Calculated properties

| Compound | Symmetry | System | Theory | Theoretical energy gap [eV] | observed |
|---|---|---|---|---|---|
| yttrium aluminum nitride (YAl3N4) | C2/m, monoclinic | (1 0 0)-oriented surface, 19.8 Å film | HSE06@PBE | 2.2 | - |
| ordered Hf1.5Zr0.5VRe3 | P3m1, trigonal | - | TPSS | 0.0 | - |
| cubic SnO2 | Pa-3, cubic | - | PW91 | 0.6 | SnO2 (phase not stated): band gap = 3.6 eV (bulk, approximate) |
| B3As2Sb | P3m1, trigonal | (11-20)-oriented surface, 3.5 Å film | revTPSS | 1.1 | - |
| ordered Mg0.6Zn0.4O | Immm, orthorhombic | (0 1 0)-oriented surface, 8.6 Å film | HSE06@PBE | 4.0 | - |
| ordered PdTe0.5S1.5 | P21, monoclinic | (0 0 1)-oriented surface, 18.6 Å film | optB88-vdW | 0.0 | - |
| yttrium aluminum oxide (YAlO3) | R-3c, rhombohedral | - | HSEsol | 6.7 | - |
| In4GaAs2Bi3 | I-4m2, tetragonal | (1 0 0)-oriented surface, 9.2 Å film | PBE | 0.0 | - |
| MnRh | Pm-3m | (110) surface, 8.5 Å film | PW91 | 0.0 | - |
| rhombohedral GeSe | R3m | - | rev-vdW-DF2 | 0.5 | GeSe (Pnma): band gap = 1.0 eV (single crystal, optical absorption) |
| rutile-type ZnF2 | - | (0 0 1)-oriented surface, 4.7 Å film | r²SCAN | 4.5 | bulk ZnF2 (P42/mnm): band gap = 7.0 eV |
| YAuPb intermetallic | - | (110) film, about 10 Å thick | optB86b-vdW | 0.0 | - |